HISS gives a neutral V_Pd center (site 2 of 5) in MnPd14Ag intermetallic in P4/mmm (32-atom host supercell) a total spin magnetic moment of the cell of 18.58 Bohr magnetons and a maximum site-projected spin moment of 4.542 Bohr magnetons. HSE06 hybrid DFT gives a Co_Rh center in WRh3 intermetallic in P6_3/mmc (substitution level 1/18) (remark: doubtful) a total spin magnetic moment of the cell of 5.216 Bohr magnetons and a maximum site-projected spin moment of 2.253 Bohr magnetons. r2SCAN meta-GGA gives a neutral Nb vacancy (site 2 of 2) in Nb2WMoSe8 in P3m1 (36-atom cell, from the pure elements) (remark: doubtful: it includes the strain energy of another functional's geometry) a defect formation energy of 4.88 eV. MS-B86bl predicts that In4GaAlN6 in R3 has a calculated largest gap near EF of 0.503 eV and a calculated HOMO-LUMO energy gap ΔEHL of 0.503 eV. DFT (PBEsol) gives a Pb_In center in MgPd3In3 intermetallic in R-3m (substitution level 1/12) a substitution energy of 0.77 eV. MACE-MPA-0 (machine-learned potential) gives TaNbCo4Ga2 in P4/mmm a V/N of 13.0 Å³/atom. rVV10 gives calcium lead iodide (Ca2PbI6) in P-31m a calculated largest gap near EF of 3.077 eV and a calculated HOMO-LUMO energy gap ΔEHL of 3.077 eV. HSE06 hybrid DFT predicts that the (11-20) surface plane of lithium oxide (LiO) in P-6m2 (7.8 Å slab) has a calculated lowest direct band-gap energy E_dir of 3.832 eV. In experiments on bulk LiO (P63/mmc), the optical gap is 3.0 eV (powder, 295 K, UV/Vis diffuse reflectance). r2SCAN meta-GGA gives Y substituting for Sr in Ruddlesden-Popper Sr2TiO4 in I4/mmm (1 in 10) an a-axis length of 3.889 angstrom, a lattice parameter c of 12.50 angstrom, a mean distance between the dopant and its 9 nearest neighbours of 2.544 angstrom and an atomic volume change ΔΩ/Ω0 of -0.675 %. r2SCAN meta-GGA predicts that Fe5Al3 intermetallic in Cmmm (remark: doubtful: it relaxed to a cell whose proportions differ from the given one's by over 8%) has a ΔHf of -0.15 eV/atom. r2SCAN meta-GGA gives Al substituting for Pt (6-fold site) in SrPt4B in P6/mmm (1 in 24) an electronic density of states near the Fermi level (within about 0.4 eV) of 0.355 states/eV per atom. DFT (PBEsol) gives a (10-10) slab of Mg2Co3Ga intermetallic (roughly 8 angstroms thick, using the ordered phase's crystallographic axes, outermost cobalt atoms replaced by iron) an E_vac − EF of 3.90 eV. DFT (PBEsol) predicts that the (10-10) surface of Ca2Au3Zn6 in P-62m (13.2 Å film) has an E_vac − EF of 3.85 eV. MACE-MPA-0 (machine-learned potential) gives a Co_Al center in beta1-Cu3Al (substitution level 1/8) a substitution energy of 1.71 eV. HSE06 hybrid DFT predicts that zirconium titanium ruthenium nitride (Zr2TiRuN4) in P2_1/m has an electronic density of states near the Fermi level (within about 0.4 eV) of 0.183 states/eV per atom. optB88-vdW gives As substituting for Te in AgCu2SbTe4 in I-42m (1 in 20) an electronic density of states near the Fermi level (within about 0.4 eV) of 0.385 states/eV per atom. r2SCAN meta-GGA predicts that a Ti_Ta center in MgTaNi2 intermetallic in P4/mmm (substitution level 1/8) has an a-axis length of 3.068 angstrom, a lattice parameter c of 6.246 angstrom, a mean distance between the dopant and its 8 nearest neighbours of 2.534 angstrom and an atomic volume change ΔΩ/Ω0 of -0.686 %. r2SCAN meta-GGA predicts that beryllium cadmium selenide (Be2CdSe3) in Fdd2 has an electron effective mass m* of 0.22 m_e. HSE03 gives the (001) surface plane of Ni2Al5 intermetallic in C2/c (6.6 Å slab) an electronic density of states near the Fermi level (within about 0.2 eV) of 0.348 states/eV per atom. DFT (PBEsol) predicts that a neutral Si_C center (site 1 of 6) in Ta2NbSi3C6 in P3m1 (36-atom host supercell) has an electronic density of states near the Fermi level (within about 0.4 eV) of 0.234 states/eV per atom. PBEsol+DMFT gives the (11-20) surface plane of PtPdNi2 intermetallic in R-3m (4.0 Å slab) a calculated energy gap of 0.00 eV. HSE06 hybrid DFT gives a Fe_Ir center (next to 3 Al and 6 Th) in ThIrAl intermetallic in P31m (substitution level 1/9) a substitution energy of 3.86 eV. HSE06 hybrid DFT gives the (110) surface plane of Co2AgAl3 intermetallic in P4/mmm (6.0 Å slab) a calculated energy gap of 0.00 eV. r2SCAN meta-GGA gives a Sn_B center (site 1 of 2) in MnB4O7 in Cmcm (substitution level 1/16) (remark: doubtful) a total spin magnetic moment of the cell of 19 Bohr magnetons. r2SCAN meta-GGA gives the (10-11) surface plane of PdAu2 intermetallic in R-3m (6.1 Å slab) a calculated energy gap of 0.00 eV. r2SCAN meta-GGA gives Si5C in P-4m2 an a-axis length of 3.592 angstrom and a lattice parameter c of 15.26 angstrom. r2SCAN+SOC gives a Zn_Cu center in Pt3Cu2 intermetallic in P-3m1 (substitution level 1/14) (remark: doubtful: it includes the strain energy of another functional's geometry) a substitution energy of -0.86 eV. r2SCAN meta-GGA gives a Mo_Zn center in LiNbO3-type ZnTiO3 (substitution level 1/8) a substitution energy of 1.09 eV. vdW-DF-cx gives Pb2CdSe2Te in P-3m1 a calculated largest gap near EF of 0.524 eV and a calculated HOMO-LUMO energy gap ΔEHL of 0.524 eV. r2SCAN+D3(BJ)-ATM predicts that an As_Se center in potassium gallium selenide (KGaSe2) in C2/c (substitution level 1/16) has a total spin magnetic moment of the cell of 1 Bohr magnetons and a maximum site-projected spin moment of 0.416 Bohr magnetons. r2SCAN meta-GGA predicts that the (11-20) surface plane of La2IrAg intermetallic in R-3m (6.3 Å slab) has an E_vac − EF of 2.98 eV. r2SCAN meta-GGA predicts that a neutral Ir_Al center (next to 3 Ir) in IrAg2CuAl4 intermetallic in P3m1 (32-atom host supercell) has an average nearest-neighbor outward relaxation at the defect site of 0.008 angstrom and a largest displacement of a host atom of 0.191 angstrom.